| formula | symmetry | case | theory | remark | result | lab value |
|---|---|---|---|---|---|---|
| SrLi2Pt | Cmcm | - | HSE06 hybrid DFT | - | V/N 22.9 A^3/atom | - |
| C$_6$H$_5$NTe$_3$ | P2$_1$/m, #11 | at a pressure of 1 GPa | rev-vdW-DF2 | doubtful | D(E) averaged from about 0.4 eV below to about 0.4 eV above E$_F$ 0.145 states/eV per atom | - |
| vanadium disulfide (VS$_2$) | Fmm2, #42 | - | r²SCAN-L | doubtful: it includes the strain energy of another functional's geometry | ΔE$_f$ -1.02 eV atom⁻¹ | - |
| ordered Mg$_{1.5}$Zn$_{0.5}$Au | Cmmm, #65 | - | PBEsol+D3 | doubtful: it includes the strain energy of another functional's geometry | ΔE$_f$ -0.54 eV atom⁻¹ | - |
| Br$_2$Fr$_3$H | P-3m1, #164 | in the Fr$_3$HCl$_2$ lattice | HSEsol | - | calculated minimum direct energy gap 3.931 eV; G$_{VRH}$ 6.28 GPa; Hill-averaged Young's modulus 16.61 GPa; c$_{11}$ 22.09 GPa; c$_{12}$ 9.25 GPa; c$_{13}$ 14.66 GPa | - |
| CsHg$_2$Te$_4$Tl | I222, #23 | - | PBEsol+D3(BJ) | doubtful: it relaxed to a cell whose proportions differ from the given one's by over 8% | m$_e$* 0.25 m0 | - |
| Sb4SSeTe4 | - | sheet, +1% uniaxial strain along a shortest lattice vector | GGA-PBEsol | - | hole effective mass (harmonic mean over directions) 0.305 m0; E$_{strain}$ 0.519 meV atom⁻¹; uniaxial stress as force per unit width (positive for tension) 0.569 N/m | - |
| tantalum ditelluride (TaTe$_2$) | Pa-3, #205 | - | DFT-LDA | doubtful: it includes the strain energy of another functional's geometry | energy relative to the 1T phase 356.5 meV atom⁻¹ | - |
| La$_3$O$_7$V$_2$ | I4/mmm, #139 | - | CHGNet 0.3.0 (machine-learned potential) | not the ground state | lowest optical phonon frequency at Γ (imaginary shown as negative) -153.5 cm-1 | - |
| CuPS$_3$ | C2/m, #12 | C2/m configuration, 57% heteroatomic pairs | HSE06 hybrid DFT | - | calculated VBM–CBM gap 1.58 eV | CuPS3 (P42/mnm): band gap 2.2 eV (298 K, UV-vis diffuse reflectance) |
| Zr2CoAu3 | P4mm | - | MACE-MPA-0 (machine-learned potential) | - | G$_{VRH}$ 43.12 GPa; Hill-averaged Young's modulus 118.6 GPa; c$_{11}$ 173.8 GPa; c$_{12}$ 150.5 GPa; c$_{13}$ 132.7 GPa; c$_{33}$ 265.5 GPa | - |
| Hf$_2$S$_2$Se$_4$V | P-3m1, #164 | +1.6% uniaxial deformation along [0001], cell otherwise fixed | rVV10 | - | net spin moment 0.12 μ_B/atom | - |
| BiBr$_6$CsMg | P-31c, #163 | - | HSE06 hybrid DFT | - | calculated VBM–CBM gap 4.39 eV | - |
| AgCu$_2$ | I4/mmm, #139 | in the Pd$_2$Ag lattice | DFT-LDA | - | D(E) averaged from about 0.2 eV below to about 0.2 eV above E$_F$ 0.335 states/eV per atom; ⟨v$_F$⟩ 9.525 10⁵ m/s | - |
| 3R-MoSe2 | R3m | - | GFN1-xTB (tight binding) | doubtful: it relaxed to a cell whose proportions differ from the given one's by over 8% | calculated VBM–CBM gap 1.00 eV | MoSe2 (R3m): optical gap 1.54 eV (nanostructure, 1 layer, photoluminescence) |
| FeCo4Pt | F-43m | on the lattice of NbCo4Pt | TM | - | net spin moment 1.73 μ_B/atom | - |